Simulation summary

Task: estimate the DFT (PBEsol) result for monoclinic Ba$_{2}$CuSi$_{2}$O$_{7}$.
Answer: computed largest gap near E$_{F}$ 2.461 eV and computed energy of the lowest unoccupied state relative to the highest occupied state 0.466 eV

Task: estimate the BLYP result for stannite Cu₂ZnGeS₄ (I4̄2m, no. 121).
Answer: computed largest gap near E$_{F}$ 0.553 eV and computed energy of the lowest unoccupied state relative to the highest occupied state 0.553 eV
Measurements on it find a band gap of 2.25 eV (stannite, 300 K, direct).

Task: estimate the r2SCAN meta-GGA result for a neutral hydrogen interstitial defect in RbMgBiCl$_{6}$ (P312) (27-atom cell).
Answer: computed largest gap near E$_{F}$ 2.379 eV and computed energy of the lowest unoccupied state relative to the highest occupied state 1.399 eV

Q: What does vdW-DF3-opt1 give for RbSb (P2$_{1}$2$_{1}$2$_{1}$)?
A: The computed largest gap near E$_{F}$ is 0.598 eV and the computed energy of the lowest unoccupied state relative to the highest occupied state is 0.598 eV.
As measured, it has a band gap of 0.88 eV.

Q: What does HSE06 hybrid DFT give for a neutral aluminum monovacancy in MnCrAlO$_{4}$ (Imma) (28-atom cell)?
A: The computed largest gap near E$_{F}$ is 1.845 eV, the computed energy of the lowest unoccupied state relative to the highest occupied state is 0.323 eV, the total spin moment per cell is 11 μB and the highest spin magnetic moment among all atomic sites is 4.200 μB.

Task: estimate the HSE12s result for a hafnium substitutional on copper in chalcopyrite CuAlTe$_{2}$ (1 in 10) (remark: doubtful).
Answer: computed largest gap near E$_{F}$ 1.101 eV
When undoped CuAlTe2 (I-42d) is measured, the band gap is 2.18 eV (single crystal, 80 K, absorption edge from transmission and reflection).

Task: estimate the N12 result for ordered InTe$_{0.125}$S$_{0.25}$Se$_{0.625}$ (P3m1).
Answer: computed largest gap near E$_{F}$ 0.279 eV and computed energy of the lowest unoccupied state relative to the highest occupied state 0.279 eV

Task: estimate the r2SCAN meta-GGA result for an arsenic substitutional on aluminum in monoclinic AlNbO$_{4}$ (1 in 6).
Answer: computed largest gap near E$_{F}$ 2.202 eV and computed energy of the lowest unoccupied state relative to the highest occupied state 2.202 eV